Formula; Symmetry; Case; expt.; Theory; Volume per atom [Å³/atom]
ScPt5Sb; P4/mmm; at 1.5 GPa; -; DFT (r2SCAN); 17.2
SrAlGeH; P3m1; (10-10) biaxial strain, ε = +2%; -; MS2; 20.0
Y2Pt2In; P4/mbm; (001) biaxial strain, ε = +1.5%; -; SevenNet-l3i5 (machine-learned potential); 22.8
Zr3TiS8; P-43m; -; -; LAK; 20.9
platinum diarsenide; Pa-3; -; volume 17.70 Å³/atom (diffraction); DFT-PBEsol; 17.9
PdIn; Cmcm; -; -; DFT (r2SCAN); 20.3
SiO2; Cc; +0.75% biaxial strain in the (001) plane; unstrained SiO2 (Cc): volume 14.74 Å³/atom (diffraction); MACE-MPA-0 (machine-learned potential); 16.1
TiBi; P213; -; -; hybrid DFT (HSE06); 21.1